Calculations on Pd3IrPt2Ge3 [Pm] (-1.5% biaxial strain in the (010) plane) with r²SCAN yield a maximum first-shell bond length around palladium of 3.156 angstrom and a lattice strain perpendicular to the (010) planes of 2.163 %.

With PBEsol, we obtain for ScBi2AlO6 [R3] a mean atomic volume of 12.2 A^3/atom.

With PBEsol, we obtain for WO3 [Pm-3m] (-1% biaxial strain in the (001) plane) a mean atomic volume of 13.5 A^3/atom. Measurements on unstrained WO3 (P21/c) find a volume of 13.24 Å³/atom (diffraction).

With r²SCAN, we obtain for Pd [Fm-3m] (at 7.5 GPa) a mean atomic volume of 14.4 A^3/atom. Experimentally, Pd (Fm-3m) at ambient pressure has a volume of 14.71 Å³/atom (diffraction).

With MACE-MPA-0+D3(BJ) (machine-learned potential), we obtain for tetragonal SnTiPb2O6 [P4/mmm, #123] a polycrystalline shear modulus in the Voigt-Reuss-Hill approximation of 85.54 GPa, a polycrystalline Young's modulus (Hill) of 219.7 GPa, an elastic modulus C11 of 288.2 GPa, an elastic modulus C12 of 118.3 GPa, an elastic modulus C13 of 109.1 GPa and an elastic modulus C33 of 279.1 GPa.

With vdW-DF-cx, we obtain for Rb2Ni3S4 [Fmmm] a me* of 1.13 mₑ.

With PBE, we obtain for rhombohedral Ti3NiCu2S8 [R-3m, #166] (+0.8% biaxial strain in the (0001) plane) a lattice strain perpendicular to the (0001) planes of -0.655 %.

With PET-OMat-S (machine-learned potential), we obtain for hexagonal SnGaTa6 [P-6m2, #187] a mean atomic volume of 18.3 A^3/atom.

Calculations on monoclinic VW3S4Te4 [Pm, #6] with vdW-DF-C09 yield a DOS near EF (about ±0.4 eV) of 0.377 states/eV per atom.

With LDA, we obtain for Hf2SSe3 [P3m1] (remark: doubtful: the gap is so narrow that the bands may be inverted) a me* of 0.40 mₑ.

With PBEsol, we obtain for trigonal Al3AsSb2 [P3m1, #156] a formation enthalpy of -0.18 eV/atom.

With PBE+D3(BJ), we obtain for trigonal W4Se7Te [P3m1, #156] (+3% biaxial strain in the (0001) plane, other dimensions held) a mean nearest-neighbour distance of 2.574 angstrom, a shortest W nearest-neighbour distance of 2.553 angstrom and a maximum first-shell bond length around tungsten of 2.720 angstrom.